## Sn2Si3Ge5 (I-4m2), -1.6% uniaxial strain along [110]
GGA-PBEsol results
computed band-gap energy: 0.00 eV

## NbWS4, sheet, +3.6% biaxial strain in its plane
MS2 results
electronic density of states near the Fermi level (within about 0.2 eV): 0.374 states/eV per atom

## intermetallic NiCuAl2 (P4/mmm), lattice parameters set to RuCuAl2 values
DFT-LDA results
net magnetization: 0.00 μB/atom

## B2 AuZn, biaxially strained by -2.4% in the (001) plane
SevenNet-0 (machine-learned potential) results
lowest zone-center optical phonon frequency (negative if imaginary): 95.97 cm-1

## hafnium titanium nitride (HfTi5N6) (P-6m2)
PET-MAD-S 1.6 (machine-learned potential) results
isotropic shear modulus μ (Hill approximation): 188.0 GPa
modulus of elasticity (Hill average): 452.7 GPa
stiffness matrix element C11: 536.8 GPa
stiffness matrix element C12: 124.1 GPa
stiffness matrix element C13: 90.45 GPa
stiffness matrix element C33: 609.4 GPa

## B2 ScCd (Pm-3m)
DFT-LDA results
formation enthalpy: -0.36 eV per atom

## magnesium cadmium tungsten oxide (MgCdW2O6) (Pmn21)
GGA-PBEsol results
electronic density of states near the Fermi level (within about 0.4 eV): 0.363 states/eV per atom

## VWO5 (Pmn21)
GGA-PBEsol results
electronic density of states near the Fermi level (within about 0.4 eV): 0.256 states/eV per atom
spin polarization P close to the Fermi level: 62.50 %
highest spin magnetic moment among all atomic sites: 0.670 Bohr magnetons

## cobalt zinc telluride (CoZnTe2) (R3m), -1.5% strain applied along the [1-100] axis
GGA-PBEsol results
cell volume per atom: 24.9 A^3/atom

## tantalum vanadium boride (TaVB2) (R-3m)
PET-OMat-S (machine-learned potential) results
cell volume per atom: 11.0 A^3/atom

## strontium magnesium nitride (SrMg2N2) (P4mm)
AM05 results
remark: without LO-TO splitting
top zone-centre optical mode: 605 cm-1

## intermetallic NiAg2Al3 (P4/mmm)
RPBE results
electronic density of states near the Fermi level (within about 0.2 eV): 0.278 states/eV per atom

## CdMnSSe (P3m1), FM ordering
PW91+U results
net magnetization: 1.25 μB/atom

## KBiTe2 (R-3m), +1.6% biaxial strain in the (0001) plane
SevenNet-l3i5 (machine-learned potential) results
E_strain: 2.620 meV atom⁻¹
mean in-plane normal stress in the tension-positive convention: 0.684 GPa

## Hf3ZrO8 (P-4m2), -1.2% biaxial strain in the (001) plane
GGA-PBE results
remark: doubtful
directional harmonic mean hole mass ⟨1/mh*⟩⁻¹: 1.226 mₑ

## gallium aluminum antimonide (GaAlSb2) (Cm), -0.8% strain applied along the [001] axis
DFT-LDA results
cell volume per atom: 28.2 A^3/atom

## GeS2-II
GGA-PBEsol results
cell volume per atom: 23.5 A^3/atom
expt.: volume = 22.88 Å³/atom (diffraction)

## RuCo4Si10 (Immm), +1.5% biaxial strain in the (001) plane
GGA-PBE results
lattice constant a: 3.864 angstrom
cell parameter along the b axis: 5.584 angstrom
lattice parameter c: 18.69 angstrom
mass density: 5.088 g/cm³
average nearest-neighbor distance: 2.335 angstrom
shortest Co–neighbor distance in the first coordination shell: 2.322 angstrom

## t-Se
HSEsol results
computed band-gap energy: 1.05 eV
expt.: band gap = 1.74 eV (hexagonal, 300 K)

## InGa2PAs2 (Imm2), -1% biaxial strain in the (001) plane
rSCAN results
electron band mass: 0.06 mₑ

## Sn3ICl5, sheet
RPBE results
remark: doubtful
conduction band minimum below the vacuum level: 3.91 eV

## lithium cadmium tin silicide (Li2CdSnSi2) (R3m)
GGA-PBE results
cell volume per atom: 20.8 A^3/atom

## BaBiO2Cl (Cmcm), biaxially strained by +2% in the (001) plane
PBE+D4 results
directional harmonic mean hole mass ⟨1/mh*⟩⁻¹: 2.801 mₑ

## intermetallic NiFe (R-3m)
DFT-LDA results
electronic density of states near the Fermi level (within about 0.2 eV): 0.972 states/eV per atom
average vF: 3.379 10⁵ m/s
spin polarization P close to the Fermi level: -36.34 %
highest spin magnetic moment among all atomic sites: 2.308 Bohr magnetons
expt.: Fe0.5Ni0.5 (alloy, Fm-3m): ordered moment = 2.6 μB (for Fe, neutron diffraction and magnetometry)

## hafnium zirconium molybdenum nitride (HfZrMoN3) (P3m1)
DFT-LDA results
lattice constant a: 3.030 angstrom
lattice parameter c: 16.21 angstrom
mass density: 10.50 g/cm³
average nearest-neighbor distance: 2.180 angstrom
shortest Zr–neighbor distance in the first coordination shell: 2.219 angstrom
longest Zr–neighbour distance in the first coordination sphere: 2.299 angstrom

## IrNi3Ge2Si2 (Pm)
PET-OMat-S (machine-learned potential) results
cell volume per atom: 13.6 A^3/atom

## HfSiC2 (P63mc)
HSEsol results
computed min. direct gap: 1.743 eV

## lead germanide (PbGe3) (P-4m2)
GGA-PBEsol results
incompressibility: 51 GPa

## α-Ta, (110) plane strained biaxially by +4.5%, remaining dimensions unchanged
spline MEAM (force field) results
E_strain: 95.50 meV atom⁻¹
mean in-plane normal stress in the tension-positive convention: 15.96 GPa

## fcc Cu
GGA-PBEsol results
electronic density of states near the Fermi level (within about 0.2 eV): 0.298 states/eV per atom
average vF: 10.94 10⁵ m/s
isotropic shear modulus μ (Hill approximation): 58.52 GPa
modulus of elasticity (Hill average): 157.1 GPa
stiffness matrix element C11: 205.5 GPa
stiffness matrix element C12: 145.8 GPa
expt.: shear modulus = 44 GPa (fcc), Young's modulus = 117 GPa (bulk material), C11 = 170 GPa (fcc, single crystal, listed beside 0 K calculations), C12 = 121.4 GPa (cubic, single crystal, 298 K)

## Er2FeBC (Pnma)
GGA-PBE results
lattice constant a: 6.367 angstrom
cell parameter along the b axis: 5.023 angstrom
lattice parameter c: 9.708 angstrom

## CuZn2GaSe4 (R3m), +2% biaxial strain in the (0001) plane, other dimensions held
r²SCAN results
electronic density of states near the Fermi level (within about 0.2 eV): 0.258 states/eV per atom
E_strain: 8.180 meV atom⁻¹
mean in-plane normal stress in the tension-positive convention: 2.734 GPa